Calculated properties

Mg6ZnO7 (I4/mmm)
functional: GGA-PBEsol
θD from elastic constants: 836.4 K

Ga4NSb3 (Pmm2)
functional: r²SCAN
DOS near EF (about ±0.2 eV): 0.081 states/eV per atom

Mg3STe2 (Imm2)
functional: HISS
cell volume per atom: 29 Å3/atom

GaB3N4 (P-43m)
functional: DFT-LDA
CBM effective mass: 0.53 m0

KNaAg2C4N4 (P2/m), at 2 GPa
functional: PET-OMat-S (machine-learned potential)
cell volume per atom: 18 Å3/atom

In3Al3GaSbAs6 (Cm)
functional: HSE
calculated band gap: 0.9 eV

SrPdAl3 (I4mm)
functional: AM05
DOS near EF (about ±0.2 eV): 0.459 states/eV per atom

MgPbSn4Se6 (P2/m), +1.2% shear strain between [001] and [010]
functional: r²SCAN
remark: without LO-TO splitting
ω_max(Γ): 197 cm⁻¹

LaZr3N4 (Pm-3m)
functional: r²SCAN
bulk modulus K: 216 GPa

V3Ru (Pm-3n)
functional: r²SCAN
DOS near EF (about ±0.2 eV): 0.774 states/eV per atom
GH: 90.72 GPa
Young's modulus E in the Hill approximation: 241.7 GPa
elastic constant C11: 422.7 GPa
elastic constant C12: 148.7 GPa
elastic constant C44: 68.45 GPa

HgTe (F-43m)
functional: GGA-PBEsol
lattice parameter a: 6.510 Å
density: 7.900 g/cm^3
mean NN distance: 2.819 Å
mean interatomic distance between tellurium and its 4 nearest neighbouring atoms: 2.819 Å
experimental value: a = 6.462 Å (zincblende, 298 K), density 8.17 g/cm³

MgZn2F6 (P-31m), at 16 GPa
functional: r²SCAN
εs: 7

LiScNiSi (F-43m), +1.2% biaxial strain in the (001) plane
functional: GGA-PBEsol
E_strained − E_unstrained: 2.420 meV/atom
average of the two in-plane principal stresses (tension taken as positive): 2.569 GPa

β-bismuth oxide
functional: SevenNet-l3i5 (machine-learned potential)
cell volume per atom: 19 Å3/atom
experimental value: volume 16.91 Å³/atom (diffraction)

Ca2IrRhN2 (Pmmm)
functional: r2SCAN+SOC
DOS near EF (about ±0.2 eV): 0.396 states/eV per atom

wurtzite gallium phosphide, -2.25% biaxial strain in the (11-20) plane
functional: QSGW
calculated minimum vertical band gap: 2.391 eV
experimental value: GaP (P63mc): band gap 2.19 eV (nanostructure, film, 10 K, photoluminescence excitation)